First-principles data

crystal  symmetry  system  theory  remark  result  lab value
chalcopyrite copper indium telluride  -  -  HSE06 hybrid DFT  -  theoretical widest band gap in the vicinity of the Fermi level 0.976 eV; theoretical HOMO-LUMO energy gap ΔEHL 0.976 eV  band gap 0.95 eV (chalcopyrite, 298 K)
In15NiSe16  P3m1  -  HSE06 hybrid DFT  doubtful: the run may have ended in a false, metastable or unconverged electronic or spin state  theoretical widest band gap in the vicinity of the Fermi level 0.256 eV  -
GaAl6As6Sb  R3m  neutral H interstitial, 42-atom cell  HSE06 hybrid DFT  -  theoretical widest band gap in the vicinity of the Fermi level 1.231 eV; theoretical HOMO-LUMO energy gap ΔEHL 0.000 eV  -
BaIrSbO6  No. 149  -  ωB97X  doubtful  theoretical widest band gap in the vicinity of the Fermi level 6.702 eV  -
yttrium ruthenium oxide Y5Ru2O12  No. 12  Fe_Ru center, 1 in 4  HSE06 hybrid DFT  -  theoretical widest band gap in the vicinity of the Fermi level 1.942 eV; theoretical HOMO-LUMO energy gap ΔEHL 1.942 eV  -
cubic Hf3N4  I-43d  -  HISS  -  theoretical widest band gap in the vicinity of the Fermi level 2.445 eV; theoretical HOMO-LUMO energy gap ΔEHL 2.445 eV  band gap 1.8 eV (at an unstated temperature, by x-ray absorption and emission)
YMnGeO5  No. 2  V_Y (q = 0) center, 32-atom cell  HSE06 hybrid DFT  -  theoretical widest band gap in the vicinity of the Fermi level 0.861 eV; theoretical HOMO-LUMO energy gap ΔEHL 0.844 eV; total spin magnetic moment of the cell 1 Bohr magnetons; maximum atom-resolved spin moment 3.370 Bohr magnetons  -
lanthanum bismuth aluminum oxide LaBi2AlO6  No. 146  V_O (q = 0) center (3-fold site), 30-atom cell  B3LYP  doubtful  theoretical widest band gap in the vicinity of the Fermi level 1.599 eV  -
CdZnO2  Pna21  Ag substituting for Cd, 1 in 8  B3LYP  -  theoretical widest band gap in the vicinity of the Fermi level 1.382 eV; theoretical HOMO-LUMO energy gap ΔEHL 1.382 eV; total spin magnetic moment of the cell 1 Bohr magnetons; maximum atom-resolved spin moment 0.368 Bohr magnetons  -
BaCe2ZnS5  I4/mcm  neutral Ba vacancy, 36-atom cell  B3LYP  doubtful  theoretical widest band gap in the vicinity of the Fermi level 1.065 eV  -
Zn3Mo2O9  P21/m  Cu substituting for Zn (site 3 of 3), 1 in 6  DFT-LDA  -  theoretical widest band gap in the vicinity of the Fermi level 1.900 eV; theoretical HOMO-LUMO energy gap ΔEHL 0.926 eV  -
wolframite-type magnesium molybdate  No. 13  -  HSE06 hybrid DFT  -  theoretical widest band gap in the vicinity of the Fermi level 4.092 eV; theoretical HOMO-LUMO energy gap ΔEHL 4.092 eV  MgMoO4 (C2/m): band gap 4.97 eV (single crystal, optical absorption edge)